Computed values

rev-vdW-DF2 run on ordered PtS0.75SeTe0.25 (No. 6) finished: ⟨d⟩ from the Pt site to its 6 NNs = 2.775 Å
PBE+D3(BJ) run on ordered SnS0.5SeTe0.5 (No. 156), biaxial ε∥ = -1%, (0001) plane finished: lattice parameter a = 3.816 Å, lattice parameter c = 12.13 Å, calculated density = 6.027 g/cm^3, average nearest-neighbor distance ⟨dNN⟩ = 2.729 Å, d_min(S–first shell) = 2.632 Å, maximum first-shell S–neighbour separation r_max = 2.632 Å
DFT-PBE run on Ge3La2Lu2 (No. 187), under 1.5 GPa pressure finished: atomic volume = 30.8 A^3/atom
DFT-PBEsol run on B4Co3Ni5 (No. 38), under 8 GPa pressure finished: D(E) averaged from about 0.4 eV below to about 0.4 eV above EF = 0.899 states/eV per atom, DOS spin polarization near EF = -16.84 %, maximum spin magnetic moment on a single atom = 0.480 μ_B
PW91 run on As2BaPd2 (No. 123) finished: D(E) averaged from about 0.2 eV below to about 0.2 eV above EF = 0.387 states/eV per atom
DFT (r2SCAN) run on delafossite AgInO2 finished: me* = 0.31 mₑ
DFT (LDA) run on ordered Ge0.25Si0.75O2 (No. 47), under 15 GPa pressure finished: calculated Eg (direct) = 4.533 eV
DFT-PBEsol run on O5TaV (No. 10), biaxial ε∥ = +1%, (001) plane finished: atomic volume = 15.9 A^3/atom; vs experiment: unstrained O5TaV (Pnma): volume 16.19 Å³/atom (diffraction)
SevenNet-l3i5 (machine-learned potential) run on ordered LiTa0.5Nb0.5Se3 (No. 148) finished: bulk modulus K = 48 GPa
optB88-vdW run on Mn2Fe2N (Cmmm), -2.25% uniaxial strain along [001], other dimensions held finished: net magnetization = 1.06 μB/atom
DFT (r2SCAN) run on Co3Fe2Pt3 (No. 115) finished: net magnetization = 1.62 μB/atom
MACE-MPA-0 (machine-learned potential) run on Ag2KPS4 (No. 121) finished: c44 = 12.61 GPa, Hill-averaged Poisson ratio = 0.343, longitudinal wave speed cL in a polycrystal = 3.654 km s⁻¹, S-wave velocity of the polycrystalline material = 1.786 km s⁻¹, Debye temperature from elastic wave velocities = 208.8 K
DFT-PBEsol run on Pb2SSe (P4/mmm) finished: atomic volume = 27.0 A^3/atom
PET-OMat-S (machine-learned potential) run on InO4ScZn (No. 160), biaxial ε∥ = +1.5%, (0001) plane finished: strain energy = 5.340 meV/atom, avg. in-plane stress (+ = tension) = 4.193 GPa
SevenNet-0 (machine-learned potential) run on Ge4Mo3Si4V (No. 44) finished: atomic volume = 14.3 A^3/atom
DFT (LDA) run on fluorite-type O2Sn finished: calculated Eg (direct) = 1.787 eV; vs experiment: O2Sn (P42/mnm): band gap 3.6 eV (n-type)